Simulation summary

## vanadium(IV) telluride (VTe2) (P-6m2, #187), same cell size and shape as MoTe2
vdW-DF-cx results
net magnetic moment μ: 0.30 μB per atom

## CoAu2AgIn (P3m1)
TM results
net magnetic moment μ: 0.36 μB per atom

## HfO7Si2V (C2, #5), at a pressure of 4.5 GPa
PBEsol results
net magnetic moment μ: 0.27 μB per atom

## Cu2Ti3Zn (P4/mmm, #123), same cell size and shape as Sc3Cu2Zn
r2SCAN results
net magnetic moment μ: 0.51 μB per atom

## KOsF6 (R-3m)
vdW-DF-C09 results
net magnetic moment μ: 0.38 μB per atom

## ZnNiO2 (Pmmm)
DD-r2SCANH results
net magnetic moment μ: 0.00 μB per atom

## Ni2RhSc (P4/mmm, #123)
r2SCAN results
net magnetic moment μ: 0.28 μB per atom

## HfRu3N4 (Pm-3m)
HSE06 results
net magnetic moment μ: 0.33 μB per atom

## L12 Ni3Pt (Pm-3m, #221), (001) plane strained biaxially by +1.5%, remaining dimensions unchanged
r2SCAN+rVV10 results
net magnetic moment μ: 0.73 μB per atom
measured: unstrained Ni3Pt (Cu3Au type (L1_2), ordered, Pm-3m): saturation moment per atom 0.38 μB (annealed, ordered; extrapolated to 0 K)

## TiNbMn4 (F-43m)
SCAN results
remark: doubtful
net magnetic moment μ: 0.90 μB per atom

## Co2GaLiO4 (I-42m, #121)
PBEsol+U results
net magnetic moment μ: 0.00 μB per atom

## F2Fe2OPb2S2 (I4/mmm, #139), at a pressure of 4 GPa
r2SCAN+rVV10 results
net magnetic moment μ: 0.89 μB per atom

## MoZn4 (Im-3m, #229)
WC results
net magnetic moment μ: 0.29 μB per atom

## Cl4CuSr (I4/mcm, #140)
TM results
remark: not the ground state
net magnetic moment μ: 0.17 μB per atom

## FeMnPt (Imm2, #44)
EV93 results
remark: not the ground state
net magnetic moment μ: 2.17 μB per atom

## NdHI2 (P63/mmc), +1.5% shear strain between [11-20] and [0001]
MS-PBEl results
net magnetic moment μ: 0.75 μB per atom

## γ′-trinickel aluminide, +1% strain applied along the [001] axis
HSE06 results
net magnetic moment μ: 0.30 μB per atom
measured: unstrained Ni3Al (L12, Pm-3m): saturation moment per atom 0.0575 μB

## MoRu (Pm-3m, #221)
HSE06 results
remark: doubtful
net magnetic moment μ: 0.72 μB per atom

## copper(II) metasilicate (CuSiO3) (Pmma, #51), -1.5% strain applied along the [010] axis
PBEsol+SOC results
remark: not the ground state
net magnetic moment μ: 0.20 μB per atom

## Se2Te2VW (P3m1, #156)
LAK results
net magnetic moment μ: 0.16 μB per atom

## CsNdS2 (R-3m, #166)
r2SCAN results
net magnetic moment μ: 0.75 μB per atom

## AgF6Mn (R-3, #148)
r2SCAN+rVV10 results
net magnetic moment μ: 0.50 μB per atom

## AlCrMnW (F-43m, #216)
SCAN results
net magnetic moment μ: 0.50 μB per atom

## S8TaV2W (Pmm2, #25), ε_biax = +0.8% in the (010) plane
TM results
net magnetic moment μ: 0.17 μB per atom

## AlCo2IrPt2 (P4mm, #99), same cell size and shape as Co2Pt2NiAl
OFR2 results
net magnetic moment μ: 0.56 μB per atom

## FeNiPt2 (P4/mmm, #123), (001) plane strained biaxially by +1%, remaining dimensions unchanged
LDA results
net magnetic moment μ: 1.13 μB per atom

## Mn2CoGe (F-43m), +1.5% uniaxial strain along [001]
MS-PBEl results
net magnetic moment μ: 1.98 μB per atom
measured: unstrained Mn2CoGe (F-43m): saturation moment per atom 0.7475 μB (polycrystal, 5 K, SQUID)

## CoIr7 (Fm-3m, #225)
HISS results
net magnetic moment μ: 0.34 μB per atom

## AgF6Ti (P-1, #2), ε_biax = +1.5% in the (001) plane
PBEsol+SOC results
net magnetic moment μ: 0.12 μB per atom

## CrRu2Pb (R-3m), on the lattice of CrRu2Sn
WC results
net magnetic moment μ: 0.00 μB per atom

## AlB2-type manganese diboride (P6/mmm, #191)
optPBE-vdW results
net magnetic moment μ: 0.00 μB per atom
measured: saturation moment per atom 0.0633 μB (AlB2 type)

## CaMn2Sb2 (P21/m, #11)
optB86b-vdW results
net magnetic moment μ: 0.93 μB per atom